MS1 predicts that Y5Mg (space group P-6m2) has a volume of 32.7 Å³/atom.
HISS gives ZrVB4 (space group Immm) a calculated band gap of 0.00 eV.
r2SCAN gives PdAuSn (space group I4mm, No. 107) a volume of 18.3 Å³/atom.
SevenNet-l3i5+D3(BJ) (machine-learned potential) gives Ca2OsO6 (space group P-3, No. 147) an elastic constant C44 of 12.65 GPa and a Poisson's ratio (Hill average) of 0.354.
r2SCAN predicts that zinc-blende GaSb (space group F-43m) has a calculated band gap of 0.39 eV. As measured, it has a band gap of 0.7 eV (zincblende, 300 K).
PBEsol predicts that TaPdAl (space group I4mm) has a lowest optical phonon at the zone centre (negative if imaginary) of 123.5 cm⁻¹, a resistivity from phonons at 300 K (in the basal plane) of 14.27 μΩ cm, a resistivity from phonons at 300 K (along c) of 15.52 μΩ cm, an electron-phonon coupling constant λ of 0.210 and an electrons' mean free path at 300 K of 14.00 nm.
HSE06 gives WC-type ZrS (space group P-6m2) (-2% biaxial strain in the (10-10) plane) a volume of 17.2 Å³/atom. In the lab, unstrained ZrS (P4/nmm) shows a volume of 19.88 Å³/atom (diffraction).
HISS predicts that Ba2TaSnO6 (space group P4/mmm, No. 123) (-0.75% uniaxial strain parallel to [110]) has a calculated band gap of 0.00 eV.
vdW-DF2 predicts that Hf3TiZn4 (space group Im-3m, No. 229) (remark: doubtful: it includes the strain energy of another functional's geometry) has an energy of formation of -0.22 eV/atom.
MACE-MPA-0 (machine-learned potential) predicts that HfTiOS (space group P63mc, No. 186) (remark: doubtful: it relaxed to a cell whose proportions differ from the given one's by over 8%) has a bulk modulus of 146 GPa.
HSE06 gives ZrAu6Al (space group P4/mmm, No. 123) (remark: doubtful: it includes the strain energy of another functional's geometry) an energy of formation of -0.23 eV/atom.
PET-OMat-S+D3(BJ) (machine-learned potential) predicts that Sc3AlN4 (space group I4/mmm) has a volume of 10.6 Å³/atom.
HSE06 gives In2B2PAs3 (space group Cm, No. 8) a volume of 19.5 Å³/atom.
PBEsol predicts that HfZrSi2O8 (space group I-4m2, No. 119) has a highest zone-centre vibration of the computed cell of 1000 cm⁻¹.
r2SCAN predicts that silicon ditelluride (space group I-42d, No. 122) (-0.8% uniaxial strain parallel to [001]) (remark: without LO-TO splitting) has a top optical phonon of 378 cm-1.
HSE06 predicts that Mo2Co2PtNi (space group P4/mmm, No. 123) has a calculated band gap of 0.00 eV.